Computed values

Crystal	Symmetry	Case	Functional	Result	experimental value
CsBiCl6 (cesium bismuth chloride)	R-3m, rhombohedral	on the lattice of CsSbCl6	DFT (LDA)	calculated smallest direct gap 0.560 eV	-
MoO3-II	P21/m, monoclinic	+3% uniaxial strain along [100]	DFT (LDA)	calculated smallest direct gap 3.065 eV	MoO3 (orthorhombic alpha-MoO3, Pnma): smallest direct gap = 3.2 eV (nanostructure, diffuse reflectance spectroscopy)
Ag2S3 (silver sulfide)	Fdd2, orthorhombic	-	DFT-HSE06	calculated smallest direct gap 2.084 eV	-
YBiO4 (yttrium bismuth oxide)	I41/amd, tetragonal	-	DFT-HSE06	calculated smallest direct gap 2.490 eV	-
palmierite-type Ba3Nb2O8	-	+1% biaxial strain in the (0001) plane	WC	calculated smallest direct gap 4.555 eV	-
BaSrYVO6	I-4, tetragonal	-	LAK	calculated smallest direct gap 2.110 eV	-
β-Y2NCl3	C2/m	+1.2% uniaxial strain along [010]	DFT-HSE06	calculated smallest direct gap 3.786 eV	-
BaSiP2O8	C2/m, monoclinic	-	DD-RSH-CAM	calculated smallest direct gap 9.966 eV	-
GeCl3	R-3	at 4 GPa	GW (G0W0 from HSE06)	calculated smallest direct gap 6.879 eV; median of the optical transition energies 12.20 eV	-
AgHg2GaTe4 (silver mercury gallium telluride)	I-42m, tetragonal	-0.75% biaxial strain in the (001) plane	revPBE0	calculated smallest direct gap 1.179 eV	-
sperrylite (PtAs2)	-	-	HSEsol	calculated smallest direct gap 1.397 eV	-
C6N6S3	P21	at 2 GPa	HSE06+D3	calculated smallest direct gap 2.304 eV; hole effective mass mh* harmonically averaged over directions 2.606 m0	-
ordered GeSe0.5Te0.5	-	two-dimensional structure, +1.5% biaxial strain in its plane	DFT (LDA)	calculated smallest direct gap 0.800 eV	-
Be2Zn5S7 (beryllium zinc sulfide)	R3m, rhombohedral	+3% biaxial strain in the (0001) plane, other dimensions held	GW (G0W0 from r2SCAN)	calculated smallest direct gap 3.779 eV	-
Mg3TeSe2	Immm, orthorhombic	-	WC	calculated smallest direct gap 0.853 eV	-
PbZn3S3Te	R3m, rhombohedral	-	TASK	calculated smallest direct gap 2.144 eV	-